| Crystal | Symmetry | Case | Theory | Remark | Average volume per atom [A^3/atom] | observed |
|---|---|---|---|---|---|---|
| Ir3RhIn4 | Im-3m | - | r2SCAN+SOC | - | 16.7 | - |
| orthorhombic V<sub>5</sub>Pd | #65 | -2.25% uniaxial strain parallel to [001] | DFT-PBEsol | - | 13.0 | - |
| orthorhombic NbW<sub>3</sub>CN<sub>3</sub> | #38 | - | DFT-r2SCAN | - | 10.4 | - |
| trigonal TlCdRhCl<sub>6</sub> | #149 | - | optB88-vdW | - | 28.5 | - |
| monoclinic IrAg<sub>2</sub>In<sub>3</sub> | #10 | - | DFT-r2SCAN | - | 19.1 | - |
| cubic OsPdBi | #216 | - | r2SCAN+SOC | - | 20.3 | - |
| hexagonal NaGeSb | #186 | - | MACE-MPA-0 (machine-learned potential) | - | 27.8 | - |
| YSc2Rh3Ni3In3 | Imm2 | - | DFT-PBEsol | - | 16.1 | - |
| Li3Sb | Fm-3m | +2% biaxial strain in the (001) plane | DFT-PBEsol | - | 17.4 | unstrained Li3Sb (Fm-3m): volume 17.75 Å³/atom (diffraction) |
| triclinic YZr<sub>4</sub>O<sub>9</sub> | #1 | - | r2SCAN+D3(BJ) | - | 12.1 | - |
| monoclinic Sr<sub>2</sub>Sb<sub>2</sub>O<sub>2</sub>S<sub>3</sub> | #12 | -2.4% biaxial strain parallel to (001) | r2SCAN+rVV10 | - | 20.8 | - |
| orthorhombic CaFeCoSiP | #44 | - | optB88-vdW | - | 14.7 | - |
| cubic ordered InP<sub>0.75</sub>As<sub>0.25</sub> | #215 | - | PET-OMat-S+D3(BJ) (machine-learned potential) | - | 26.3 | - |
| tetragonal BaGa<sub>4</sub>Si<sub>3</sub> | #123 | - | vdW-DF-C09 | - | 20.5 | - |
| Mg2La2Cu2Si3Ge | C2 | - | r2SCAN+SOC | - | 19.3 | - |
| orthorhombic ScNiC<sub>2</sub> | #38 | - | DFT-PBEsol | - | 10.4 | - |
| triclinic CsSiTe<sub>3</sub> | #2 | - | PET-OMat-S+D3(BJ) (machine-learned potential) | - | 37.8 | - |
| rhombohedral Ga<sub>2</sub>NAs | #160 | pressure: 12 GPa | DFT (LDA) | - | 14.9 | - |
| β-MoB | - | - | vdW-DF3-opt2 | - | 10.3 | MoB (I41/amd): volume 10.23 Å³/atom (diffraction) |
| monoclinic Rb<sub>3</sub>Cr<sub>3</sub>SeS<sub>5</sub> | #8 | - | DFT-PBEsol | - | 21.3 | - |
| tetragonal Mg<sub>2</sub>CdZnO<sub>4</sub> | #121 | +1.6% biaxial strain parallel to (001) | AM05 | - | 13.1 | - |
| Sc3SbSe2 | Immm | at 0.5 GPa | AM05 | - | 21.2 | - |
| Ge2STe | R3m | at 6 GPa | rVV10 | - | 22.5 | - |
| tetragonal Ta<sub>2</sub>NbMo<sub>2</sub>Rh | #139 | - | r2SCAN+SOC | - | 16.4 | - |
| tetragonal KAgH<sub>3</sub> | #139 | - | PET-MAD-S 1.6 (machine-learned potential) | - | 13.4 | - |
| famatinite In<sub>0.25</sub>Ga<sub>0.75</sub>As | - | pressure: 3 GPa | CHGNet 0.3.0 (machine-learned potential) | - | 23.7 | - |
| trigonal CSi<sub>3</sub> | #156 | - | DFT-r2SCAN | - | 14.7 | - |
| triclinic HgZn<sub>4</sub>TeS<sub>4</sub> | #1 | - | PET-OMAD-S (machine-learned potential) | - | 21.8 | - |
| tetragonal WO<sub>3</sub> | #129 | -3.6% biaxial strain parallel to (100) | DFT-r2SCAN | doubtful: the cell's symmetry or starting geometry may have kept it from a lower structure | 13.5 | unstrained WO3 (P4/nmm): volume 13.83 Å³/atom (diffraction) |
| trigonal Hf<sub>5</sub>FeS<sub>6</sub> | #162 | - | DFT-HSE06 | not the ground state | 16.7 | - |
| trigonal MgCd<sub>2</sub>STe<sub>2</sub> | #156 | - | DFT-PBEsol | - | 30.3 | - |
| TiMoSi3C5 | P3m1 | -1% biaxial strain in the (0001) plane | vdW-DF3-opt2 | - | 11.3 | - |